First-principles data

1. beta-TeO3, [0001] axis strained uniaxially by -2.4%: HSE06 calculated Eg (direct) 3.153 eV, orientationally averaged effective hole mass (harmonic average) 3.373 m_e, E(ε) − E(0) 4.672 meV per atom, axial stress under uniaxial loading (tensile positive) -5.248 GPa
2. CsSrBi (space group P4/nmm), at 2 GPa: mBJ calculated Eg (direct) 1.942 eV
3. C4H5N3O2 (space group P1), +3% uniaxial strain along [100], other dimensions held: r²SCAN+D3(BJ) calculated Eg (direct) 2.494 eV
4. lanthanum scandium lutetium oxide (La2ScLuO6) (space group No. 6), with the lattice vectors of La2YLuO6: HSE06 calculated Eg (direct) 5.595 eV
5. Sn2Ge2SeTe3 (space group No. 8), +1.5% [010]/[001] shear strain: HSE06@PBE calculated Eg (direct) 0.745 eV
6. SiBi4Se7 (space group No. 164): HSE06 calculated Eg (direct) 0.818 eV
7. zirconium titanium oxide (ZrTiO4) (space group No. 113), [001] axis strained uniaxially by +1%: evGW0@r²SCAN calculated Eg (direct) 4.407 eV; vs experiment: unstrained ZrTiO4 (alloy, Pbcn): band gap 3.65 eV (diffuse reflectance at room temperature)
8. YCl3 (space group P63/m): evGW0@r²SCAN calculated Eg (direct) 6.773 eV
9. AgRbC2N2 (space group No. 166): TASK calculated Eg (direct) 5.152 eV
10. barium zirconium titanium oxide (BaZrTi2O7) (space group No. 5): HSE06 calculated Eg (direct) 5.546 eV
11. Cd6S2SeTe3 (space group No. 8), (001) plane strained biaxially by -2%: AM05 calculated Eg (direct) 0.421 eV
12. strontium molybdenum oxide (Sr2MoO5) (space group No. 107): GW (G0W0@HSE06) calculated Eg (direct) 5.524 eV
13. CsSiS3 (space group No. 2): HSE06 calculated Eg (direct) 3.499 eV
14. Fr2AsOF5 (space group No. 107), P = 4.5 GPa: B3LYP calculated Eg (direct) 5.494 eV
15. barium titanium selenide (BaTiSe3) (space group No. 156): PBEsol calculated Eg (direct) 0.624 eV; vs experiment: BaTiSe3 (P31c): band gap 0.2 eV (lowest absorption edge in polarised infrared transmission)
16. thallium copper bismuth chloride (TlCu2BiCl6) (space group No. 148): HSE06 calculated Eg (direct) 3.424 eV
17. sodium silver selenide (NaAgSe) (space group No. 67): PBEsol calculated Eg (direct) 2.270 eV
18. ZnCd3SSe3 (space group No. 156), [1-100] axis strained uniaxially by +1.5%: PBE0-1/3 calculated Eg (direct) 2.760 eV
19. indium gallium aluminum selenide (InGaAl4Se6) (space group No. 8), +3.38% [010]/[001] shear strain: DSH calculated Eg (direct) 2.906 eV
20. potassium aluminum telluride (KAlTe2) (space group No. 84), (001) plane strained biaxially by -3%: evGW0@PBEsol calculated Eg (direct) 3.865 eV
21. InGa2PAs2 (space group No. 156), (0001) plane strained biaxially by -3%: N12-SX calculated Eg (direct) 1.129 eV
22. wurtzite CdSe (space group P63mc), +2.4% uniaxial strain along [1-100], other dimensions held: HSE06 calculated Eg (direct) 1.448 eV, orientationally averaged effective hole mass (harmonic average) 0.331 m_e, E(ε) − E(0) 3.716 meV per atom, axial stress under uniaxial loading (tensile positive) 1.708 GPa; vs experiment: unstrained CdSe (P63mc): hole mass 0.6 m_e (density-of-states); unstrained CdSe (α, P63mc): band gap 1.74 eV (298 K)
23. Sn5S4Se6 (space group No. 12): TPSS calculated Eg (direct) 0.940 eV
24. KBrCl6 (space group No. 12), +1.5% [100]/[010] shear strain: HSE06 (remark: doubtful: the step to a band edge, which was taken from another method's bands, may not hold here) calculated Eg (direct) 3.133 eV
25. Ag2Mo2O7 (space group P-1), -2% biaxial strain in the (100) plane: PBEsol calculated Eg (direct) 1.194 eV; vs experiment: unstrained Ag2Mo2O7 (P-1): smallest direct gap 2.71 eV (diffuse reflectance)
26. Mg2ZnCdO4 (space group C2/m): mBEEF calculated Eg (direct) 2.952 eV
27. LiSeAsS (space group No. 8), (100) plane strained biaxially by +1%: PBEsol calculated Eg (direct) 0.502 eV
28. C20H14N2S6 (space group P21/c), at 1.5 GPa: HLE17 calculated Eg (direct) 0.932 eV
29. C22H15Br2O6P (space group No. 1): MGGAC calculated Eg (direct) 3.853 eV
30. β-quartz SiO2, [0001] axis strained uniaxially by -2.4%: M05-2X calculated Eg (direct) 11.03 eV; vs experiment: unstrained SiO2 (P42/mnm): optical gap 8.75 eV (single crystal, 290 K, optical absorption threshold)
31. pyrite-type GeN2: GW (G0W0@r²SCAN) calculated Eg (direct) 4.655 eV, 50th-percentile optical transition energy 10.18 eV
32. TiHf2SiO8 (space group No. 10), P = 3 GPa: r2SCAN calculated Eg (direct) 2.650 eV